Calculated properties

Compound & Symmetry & Case & Method & Remark & Result & lab value \\
\hline
InY2AlN4 & #156 & P3m1 site ordering, fraction of unlike pairs = 30% & DFT-PBEsol & - & mean atomic volume 15.4 Å^3/atom & - \\
RbYCdN2 & #115 & - & DFT-PBEsol & - & lattice constant a 4.161 Å; c 6.601 Å; density 4.573 g/cc; average nearest-neighbor distance 2.466 Å & - \\
hafnium oxide (HfO2) & #164 & - & PBE+D3(BJ) & - & calculated VBM–CBM gap 4.55 eV & HfO2 (phase not stated): band gap 5.5 eV (approximate) \\
Ta2GeC & P-4m2 & - & DFT-PBEsol & - & mean atomic volume 18.5 Å^3/atom & - \\
fcc cobalt & - & - & DFT-PBE & - & mean atomic volume 11.0 Å^3/atom & volume 11.13 Å³/atom (diffraction) \\
MoReS4 & - & 2D slab, in the unit cell of MoReSe4 & DFT-r2SCAN & - & electron work function 4.62 eV & - \\
Sn3Si2C & #119 & - & DFT (LDA) & - & formation energy per atom 0.54 eV per atom & - \\
Sr2ZrSnO6 & P4/mcc & - & DFT (LDA) & - & electron band mass 0.42 m_e & - \\
LiGdOS & P4/nmm & -0.5% biaxial strain in the (001) plane & MACE-MPA-0 (machine-learned potential) & - & mean atomic volume 16.3 Å^3/atom & - \\
Sn5S3Se7 & #156 & biaxially strained by +3% in the (0001) plane & r2SCAN+D3(BJ) & - & calculated minimum vertical band gap 0.930 eV & - \\
Ti5C2N3 & #166 & - & DFT (LDA) & - & density of electronic states g(E) within roughly 0.2 eV on either side of the Fermi level 0.305 states/eV per atom & - \\
RuNiSi4 & R-3m & on the lattice of RuIrSi4 & DFT-PBEsol & - & average nearest-neighbor distance 2.429 Å; average nearest-neighbor distance at the 8-coordinate Ni site 2.418 Å & - \\
ScTlS2 & #194 & - & DFT-r2SCAN & - & frequency of the lowest Γ-point optical mode (negative values denote imaginary frequencies) 33.32 cm-1; relative permittivity ε_r (electronic contribution, averaged over directions) 7.900; zero-frequency electronic refractive index (directional average) 2.811 & - \\
hexagonal close-packed yttrium & - & +0.75% [11-20] uniaxial strain & DFT-PBEsol & without LO-TO splitting & top zone-centre optical mode 152 cm-1 & - \\
Cu2PbO2 & #15 & biaxially strained by -1.5% in the (010) plane & DFT-r2SCAN & - & lattice constant a 8.024 Å; unit-cell edge length b 8.522 Å; c 5.916 Å; density 8.143 g/cc; average nearest-neighbor distance 1.930 Å; shortest bond length from Pb to its first coordination sphere 2.276 Å & Cu2PbO2 (C2/c): a = 8.223, b = 8.289, c = 6.015 Å (diffraction, on the paper's own axes) \\
B1 silicon carbide & - & - & DFT-PBEsol & - & density 4.060 g/cc; average nearest-neighbor distance 2.016 Å; lattice constant a 4.033 Å; shortest distance between silicon and a neighbouring atom 2.016 Å & SiC (4H, P63mc): density 3.208 g/cm³ (288 K) \\
Mg4GeSiO8 & #156 & +1.6% [0001] uniaxial strain & HSE06@PBE & - & calculated minimum vertical band gap 5.789 eV & - \\
SrPbO2 & #28 & - & DFT-PBEsol & - & formation energy per atom -1.97 eV per atom & - \\
MnFe2 & #164 & - & DFT-PBE & - & mean atomic volume 10.5 Å^3/atom & - \\
Au3CdPb & #156 & - & DFT-PBEsol & - & frequency of the lowest Γ-point optical mode (negative values denote imaginary frequencies) 46.86 cm-1 & - \\
LiIrIn2 & #225 & - & DFT-r2SCAN & - & formation energy per atom -0.42 eV per atom & - \\
lanthanum scandate (LaScO3) & #11 & - & DFT-PBE & - & average nearest-neighbor distance at the 7-coordinate Sc site 2.382 Å & - \\
BaZrGa2Pb2 & #38 & in the unit cell of CaZrGa2Pb2 & DFT-PBEsol & - & density of electronic states g(E) within roughly 0.2 eV on either side of the Fermi level 0.539 states/eV per atom & - \\
HgZn3S2Se2 & #156 & - & Stillinger-Weber (force field) & - & mean atomic volume 22.6 Å^3/atom & - \\
Ga2Te3 & Cc & - & PET-OMat-S (machine-learned potential) & - & mean atomic volume 33.1 Å^3/atom & - \\
Ga2AlN3 & #156 & -1% [11-20] uniaxial strain & DFT-PBEsol & - & mean atomic volume 11.0 Å^3/atom & - \\
ScInBN3 & P3m1 & - & DFT-PBE & - & orientationally averaged effective hole mass (harmonic average) 0.643 m_e & - \\
antifluorite lithium telluride & - & +2.25% strain along [001], no Poisson relaxation & DFT-PBE & without LO-TO splitting & top zone-centre optical mode 293 cm-1 & - \\
Ta2NbP3 & #190 & - & PET-OMat-S (machine-learned potential) & - & bulk modulus 156 GPa & - \\
CaCd2As2 & #164 & - & LDA (VWN) & - & calculated VBM–CBM gap 0.16 eV & - \\
tetragonal zirconia & - & - & DFT-PBEsol & without LO-TO splitting & top zone-centre optical mode 641 cm-1 & highest zone-centre phonon 648 cm⁻¹ (tetragonal, powder, Raman spectroscopy) \\
Al4PAs3 & #160 & biaxially strained by +3% in the (0001) plane & AM05 & - & mean atomic volume 23.4 Å^3/atom & - \\